Calculated properties

Mg3CdZn2O6 (space group No. 156) by HSE06 -> computed bandgap 2.0 eV
CaScSe2 (space group No. 166) by PBEsol -> Debye temperature (elastic) 367.2 K
Ba2ScTaO6 (space group No. 123) by HSE06 -> computed minimum direct band gap 4.468 eV [lab value: Ba2ScTaO6 (Fm-3m): band gap = 4.66 eV (powder, diffuse reflectance)]
SrAuZn2Ga (space group No. 44) by PBEsol -> lowest optical phonon frequency at Γ (imaginary shown as negative) 59.46 cm-1
AgAuS2 (space group No. 12) by rVV10 -> mean density of states in a window of roughly ±0.2 eV centred on EF 0.109 states/eV per atom, G_Hill 12.47 GPa, VRH-averaged elastic modulus E 33.80 GPa, ν_VRH 0.356, polycrystalline P-wave velocity 2.784 km s⁻¹, polycrystalline transverse sound velocity 1.318 km s⁻¹
HfMoSe2Te2 (space group No. 187) by BEEF-vdW -> enthalpy of formation -0.5 eV atom⁻¹
La2Al2S (space group No. 166), keeping the La2Al2Se lattice by HSE06 -> computed bandgap 0.0 eV
CaSnSe2 (space group No. 123) by PBEsol -> average volume per atom 26 Å3/atom
Si (silicon) (space group No. 206), at 2 GPa by r2SCAN -> a-axis length 6.599 angstrom, volumetric mass density 2.597 g/cc, mean nearest-neighbour distance 2.310 angstrom, shortest Si nearest-neighbour distance 2.310 angstrom, maximum first-shell Si–neighbour separation r_max 2.376 angstrom, volume change -2.037 % [lab value: Si (Si-III (gamma), cubic, Ia-3): density = 2.559 g/cm³ (metastable, after pressure release); Si (dense form, cubic, Ia-3) at ambient pressure: a = 6.64 Å]
RbLiZrF6 (space group P312) by PBEsol (remark: without LO-TO splitting) -> highest-frequency Γ mode without LO–TO splitting 569 cm-1
K2AlTlI6 (space group No. 146) by MVS -> hole effective mass (harmonic mean over directions) 1.352 mₑ
MgP4O8 (space group No. 2) by MACE-MPA-0 (machine-learned potential) -> enthalpy of formation -1.6 eV atom⁻¹
ScAgSe2 (space group No. 12) by LMBJ -> electron effective mass 0.93 mₑ
NaMnSb (space group P4/nmm), -1.5% uniaxial strain along [100] by PBEsol -> net magnetic moment μ 0.0 Bohr magnetons per atom
Sr3CuAg2As3 (space group No. 155) by LDA -> average volume per atom 23 Å3/atom
BaP2O6 (barium metaphosphate) (space group No. 162) by LDA -> ε∞ (isotropic average) 3.272, polarization-averaged long-wavelength refractive index 1.809, optical anisotropy Δn (ne − no) 0.009 [lab value: BaP2O6 (amorphous): refractive index = 1.5899 (at 546.1 nm)]